{"compound": "monoclinic LaYTa2O8", "space_group": "P2, #3", "method": "SevenNet-l3i5 (machine-learned potential)", "modulus of rigidity (Hill average) [GPa]": 57.92, "Young's modulus (Voigt–Reuss–Hill average) [GPa]": 150.2}
{"compound": "BP", "space_group": "P63/mmc", "system": "sheet, 2 layers", "method": "rVV10", "E_vac − E_CBM [eV]": 4.7}
{"compound": "Y3BiO4SeS", "space_group": "Amm2", "method": "PBE", "hole effective mass (harmonic mean over directions) [mₑ]": 1.335}
{"compound": "orthorhombic ordered MoS1.5Se0.5", "space_group": "Pmn2_1, #31", "system": "neutral Mo vacancy defect (next to 3 S and 3 Se), supercell of 24 atoms", "method": "GFN1-xTB (tight binding)", "remark": "doubtful: it relaxed to a cell whose proportions differ from the given one's by over 8%", "theoretical width of the largest electronic gap close to EF [eV]": 0.288, "theoretical HOMO-LUMO gap [eV]": 0.288, "experiment": "MoS1.5Se0.5 (alloy, P63/mmc): optical gap 1.79 eV (1 layer, photoluminescence)"}
{"compound": "gudmundite (FeSbS)", "system": "(010) face, 8.8 Å thick", "method": "PBEsol", "remark": "doubtful", "electron work function [eV]": 4.8}
{"compound": "Ga4PAs3", "space_group": "Pmm2", "system": "neutral As-on-P antisite, 32-atom cell", "method": "PBE0@PBE", "theoretical width of the largest electronic gap close to EF [eV]": 2.231, "theoretical HOMO-LUMO gap [eV]": 2.231, "experiment": "Ga4PAs3 (alloy, F-43m): band gap 1.72 eV (film, photoluminescence)"}
{"compound": "orthorhombic Rb2Al2As2O7", "space_group": "Imm2, #44", "system": "N incorporated on the O sublattice (3-fold site), N doping level: 7.14%", "method": "r²SCAN", "net spin magnetisation per cell [Bohr magnetons]": 1}
{"compound": "Fe3Ni2", "space_group": "I4/mmm", "system": "(110) surface, 3.5 Å film", "method": "EAM (force field)", "surface energy γ [J/m2]": 1.7}
{"compound": "orthorhombic Pt2Si", "space_group": "Pnma, #62", "method": "WC", "V/N [Å^3/atom]": 15, "experiment": "Pt2Si (I4/mmm): volume 15.49 Å³/atom (diffraction)"}
{"compound": "orthorhombic PdNiGe2 (100) surface", "space_group": "Pmn2_1, #31", "system": "14.3 Å thick", "method": "PBE", "N(E) within ~0.2 eV of EF [states/eV per atom]": 0.423}
{"compound": "WC-type NbN", "space_group": "P-6m2", "system": "P substituting for N, 1 in 18", "method": "r²SCAN", "N(E) within ~0.4 eV of EF [states/eV per atom]": 0.112}
{"compound": "trigonal TiCrSe2 (11-20) surface", "space_group": "P-3m1, #164", "system": "5.4 Å thick", "method": "PBE", "electron work function [eV]": 4.1}
{"compound": "monoclinic ordered Ge1.5Si1.5N4", "space_group": "Pm, #6", "system": "neutral N vacancy defect (site 4 of 8), vs. pure elements, 28 atoms/cell", "method": "RPBE", "remark": "doubtful: it includes the strain energy of another functional's geometry", "energy of formation [eV]": 1.8}
{"compound": "orthorhombic ordered Ta0.5Nb0.5N", "space_group": "Pmm2, #25", "method": "PW91", "remark": "doubtful: the average over energy may be far from the value at the Fermi level itself, and can even change the other way", "N(E) within ~0.4 eV of EF [states/eV per atom]": 0.091}
{"compound": "monoclinic Sn2GeSi3N8", "space_group": "Pm, #6", "method": "PBE", "a-axis lattice constant [Å]": 8.074, "lattice parameter b [Å]": 3.117, "unit-cell edge length c [Å]": 8.078, "mass density [g/cc]": 4.687, "average nearest-neighbor distance [Å]": 1.800, "conventional unit-cell parameter β [°]": 118.0}
{"compound": "orthorhombic Ir5CoAl6 (010) surface", "space_group": "Cmmm, #65", "system": "6.4 Å thick", "method": "LDA", "theoretical VBM–CBM gap [eV]": 0.0}